boron nitride (space group P-6m2, hexagonal) by vdW-DF (remark: without LO-TO splitting) => ω_max(Γ) 1352 cm-1 [experiment: BN (hexagonal, AA' stacking, P63/mmc): highest zone-centre phonon 1366 cm⁻¹ (Raman spectroscopy)]